With mBEEF, we obtain for Mo3SSe2Te3 (space group P3m1) a DOS near EF (about ±0.2 eV) of 0.357 states/eV per atom. With r2SCAN meta-GGA, we obtain for AgCd (space group P4/mmm) a mean atomic volume of 18.7 A^3/atom. As measured, AgCd (Pm-3m) has a volume of 18.46 Å³/atom (diffraction). With GGA-PBEsol, we obtain for KAuBr2 (space group P63/mmc) a G_Hill of 1.24 GPa, a Hill-averaged Young's modulus of 3.56 GPa, a single-crystal elastic constant C11 of 9.89 GPa, a single-crystal elastic constant C12 of 6.48 GPa and a single-crystal elastic constant C13 of 8.98 GPa. Calculations on Lu3S4 (space group C2/m) with r²SCAN+SOC (remark: doubtful: it includes the strain energy of another functional's geometry) yield an E_f of -2.32 eV atom⁻¹.